Simulation summary

formula; symmetry; theory; elastic modulus C33 [GPa]; elastic modulus C44 [GPa]; elastic modulus C66 [GPa]; measured
rock-salt RbCl; Fm-3m; r2SCAN+rVV10; 46.5; 4.4; 4.4; C44 = 4.75 GPa (single crystal, 222 K)
cubic PrFe4P12; Im-3; HSEsol; 382; 134; 134; -
helvine (Be3Mn4Si3O12S); -; LAK; 179; 57.7; 57.7; -
Cs2AgBiCl6 double perovskite; Fm-3m; r2SCAN+D4; 49.4; 9.0; 9.0; C44 = 8.55 GPa (single crystal, 293 K, Brillouin light scattering)
Ti2AlN MAX phase; -; vdW-DF-cx; 298; 133; 127; -
alpha-quartz-type GaAsO4; -; r2SCANh; 99.4; 29.4; 16.8; C33 = 103.5 GPa (single crystal, Brillouin spectroscopy), C44 = 30.7 GPa (single crystal, Brillouin spectroscopy), C66 = 19.2 GPa (experiment quoted from Cambon et al.)
monoclinic ZrO2; P21/c; HSE06; 289; 87.0; 130; -
stibnite Sb2S3; -; OFR2; 44.1; 29.6; 5.9; -
O3-LiCoO2; -; vdW-DF-cx; 226; 68.0; 129; -
cubic PbF2; Fm-3m; AM05; 108; 21.4; 21.4; C44 = 24.54 GPa (cubic, single crystal, 300 K)
alpha-MoSi2; -; r2SCAN+rVV10; 548; 216; 208; C33 = 514.5 GPa, C44 = 207 GPa (C11b, single crystal, 0 K values), C66 = 193.6 GPa
monoclinic LaPO4; P21/c; rev-vdW-DF2; 183; 46.2; 45.5; -
hexagonal Be; P63/mmc; LDA; 408; 175; 151; C33 = 336.4 GPa (hcp, single crystal), C44 = 154.9 GPa (hexagonal, single crystal), C66 = 132.8 GPa (hcp, 300 K)
V2GeC; P63/mmc; vdW-DF2; 217; 108; 68.9; -
paraelectric SbSI; Pnma; HSEsol; 23.3; 18.3; 6.8; -
chalcopyrite ZnSnAs2; I-42d; revPBE+D3; 90.1; 42.8; 43.1; -
perovskite KNiF3; Pm-3m; PBE0; 154; 38.1; 38.1; -
zircon GdVO4; -; r2SCAN+rVV10; 319; 46.1; 13.3; -
diamond cubic Si; Fd-3m; vdW-DF3-opt2; 154; 75.0; 75.0; C33 = 166.1 GPa (single crystal, sample axes, axes 1 and 2 not cube axes, laser ultrasonics group velocity), C44 = 79.6 GPa (single crystal, 298 K, adiabatic)
AlB2-type ScB2; -; B3LYP; 398; 178; 224; -
beta-AgI; -; SCAN; 39.1; 3.9; 4.3; C33 = 35.4 GPa (wurtzite, 298 K), C44 = 3.73 GPa (β, single crystal, 298 K, constant electric field), C66 = 3.99 GPa (wurtzite, 298 K)
α-As2Te3; C2/m; optB86b-vdW; 48.2; 42.8; 15.5; -
tetragonal Ca2MgSi2O7; P-421m; HSE06+D3; 171; 30.6; 64.8; C33 = 151 GPa (295 K, piezoelectric resonance), C44 = 30 GPa (295 K, piezoelectric resonance), C66 = 54 GPa (295 K, piezoelectric resonance)
zincochromite (ZnCr2O4); -; optB88-vdW; 256; 74.3; 74.3; -